According to DFT-HSE06, wurtzite SiGe (P63mc) (+1.2% biaxial strain in the (0001) plane) has a calculated band gap of 0.88 eV. As measured, Si0.5Ge0.5 (alloy, amorphous) has an optical gap of 1.43 eV (film, hydrogenated a-Si,Ge:H, about 50 at.% Ge, magnetron sputtered, Tauc plot).
According to DFT-r2SCAN, Ge3O4Sn (Pm, No. 6) has a hole mass (harmonic mean over directions) of 0.569 m_e.
According to PBE+D3(BJ), MoSe4W (Pmmn, No. 59) (+0.5% equibiaxial strain in (010)) has a lattice constant a of 3.296 Å, a lattice constant b of 12.73 Å, a lattice constant c of 5.711 Å, a density of 8.255 g/cm³, a mean distance to the nearest neighbour of 2.534 Å and a shortest distance from Mo to its first shell of neighbours of 2.533 Å.
At the DFT-PBEsol level, Co5Pd (P-3m1) shows a density of states within about 0.4 eV of the Fermi level of 0.966 states/eV per atom, a spin polarisation near the Fermi level of -51.10 % and a largest spin moment on one atom of 1.803 μB.
At the DFT-r2SCAN level, Hf2TiVO8 (Cm) (-0.75% uniaxial strain along [001]) (remark: doubtful) shows a hole mass (harmonic mean over directions) of 6.644 m_e.
At the DFT (LDA) level, Al2CuRu (Cmmm, No. 65) (using the CoCuAl2 cell parameters) shows a mean distance to the nearest neighbour of 2.418 Å and a mean distance from the Ru site to its 10 nearest neighbours of 2.440 Å.
According to r2SCAN+D3(BJ), HPZn2 (P-6m2, No. 187) (using the Zn2PF cell parameters) has a calculated band gap of 0.00 eV.
At the DFT (LDA) level, GePd2 (P6_3/mmc, No. 194) shows a density of states within about 0.2 eV of the Fermi level of 0.508 states/eV per atom.
According to DFT-PBE, GaInSc2Se6 (R3, No. 146) (-1% equibiaxial strain in (0001)) (remark: doubtful: the gap is so narrow that the bands may be inverted) has a hole mass (harmonic mean over directions) of 0.480 m_e.
According to DFT-PBEsol, GePt4V (P-6m2, No. 187) (+1.2% equibiaxial strain in (0001)) has a volume of 15.0 Å³/atom.
According to HSE06@PBE, laurite (RuS2) ((001) in-plane biaxial strain of +1.5%, no out-of-plane cell relaxation) has a calculated band gap of 1.70 eV. In the lab, unstrained RuS2 (Pa-3) shows a band gap of 1.3 eV (single crystal, optical).
At the PET-MAD-S 1.6 (machine-learned potential) level, PbTe (P6_3/mmc, No. 194) shows an energy relative to the rocksalt structure of 31.66 meV/atom.
According to HSE06@PBE, GeN4Si2 (Pm, No. 6) has a calculated band gap of 5.24 eV.
According to HSE03, HgMnS2 (P3m1, No. 156) (using the HgZnS2 cell parameters) has a net magnetic moment of 1.25 μB/atom.
According to PBE+U, Na2NiO6Se2 (R-3m, No. 166) has a lattice constant a of 5.496 Å and a lattice constant c of 17.16 Å.
According to DFT-PBEsol, B3PSb2 (P3m1) (-1% biaxial strain in the (0001) plane) has a lattice constant a of 3.509 Å, a lattice constant c of 8.725 Å, a density of 5.478 g/cm³, a mean distance to the nearest neighbour of 2.090 Å, a shortest distance from B to its first shell of neighbours of 1.929 Å and a longest distance from B to its first shell of neighbours of 2.286 Å.
At the DFT-PBE level, HfNbO8TiZr (I-4, No. 82) (+3.6% equibiaxial strain in (001)) shows a lattice constant a of 5.221 Å, a lattice constant c of 10.27 Å, a density of 6.392 g/cm³, a mean distance to the nearest neighbour of 1.988 Å, a shortest distance from O to its first shell of neighbours of 1.934 Å and a longest distance from O to its first shell of neighbours of 2.266 Å.
According to SevenNet-0 (machine-learned potential), C2HfSi (P6_3mc, No. 186) (remark: without LO-TO splitting) has a highest zone-center phonon frequency of 794 cm-1.
At the TPSS level, a free-standing 2D crystal of PtS2Se2Zr (+0.75% in-plane uniaxial strain perpendicular to the shortest lattice vector) shows a calculated smallest direct gap of 0.980 eV.
At the DFT-r2SCAN level, AlN (P-6m2) shows a volume of 8.8 Å³/atom. In the lab, AlN (P63mc) shows a volume of 10.43 Å³/atom (diffraction).
According to TPSS, O2PbSb (P6_3/mmc, No. 194) has a density of states within about 0.2 eV of the Fermi level of 0.315 states/eV per atom.
According to RPBE, C14 Laves phase Be2Cr (-0.8% equibiaxial strain in (10-10)) (remark: doubtful) has a calculated band gap of 0.00 eV.
At the DFT-PBEsol level, LaTi2SbO6 (Cm) shows a density of states within about 0.2 eV of the Fermi level of 0.130 states/eV per atom.
According to PBE0, macedonite (O3PbTi) (-2% equibiaxial strain in (001)) has a calculated smallest direct gap of 4.552 eV.
According to SevenNet-l3i5 (machine-learned potential), Pb2SnTiO6 (Pmm2) (remark: without LO-TO splitting) has a highest zone-center phonon frequency of 775 cm-1.
According to DFT-PBE, BaIr6Si4Ti (P6/mmm, No. 191) (remark: doubtful) has a density of states within about 0.4 eV of the Fermi level of 0.509 states/eV per atom.
At the DFT-PBE level, Ag2CPb2Te (P-6m2, No. 187) (remark: doubtful: it includes the strain energy of another functional's geometry) shows a formation energy of 0.78 eV/atom.
At the DFT-PBEsol level, GePb3Sn2 (Imm2, No. 44) (+4.5% equibiaxial strain in (010)) shows a volume of 37.7 Å³/atom.
According to DFT-r2SCAN, a free-standing 2D crystal of BiSScTe2 (under an in-plane biaxial strain of +3%) has an energy relative to the unstrained cell of 13.57 meV/atom and a mean in-plane stress, positive in tension of 2.398 N/m.
According to LAK, MoP (P-6m2) (+2.25% shear strain between [1-100] and [11-20]) has a density of states within about 0.2 eV of the Fermi level of 0.374 states/eV per atom, a mean Fermi velocity of 6.278 10⁵ m/s, an energy relative to the unstrained cell of 2.780 meV/atom and a shear stress of 2.692 GPa.
According to PET-OMat-S (machine-learned potential), AsCu2PPb (P4mm, No. 99) has a lowest optical phonon at the zone centre (negative if imaginary) of 47.38 cm⁻¹.
According to rSCAN, BrPSc2 (P4/mmm, No. 123) (under 8 GPa pressure) has a volume of 17.3 Å³/atom.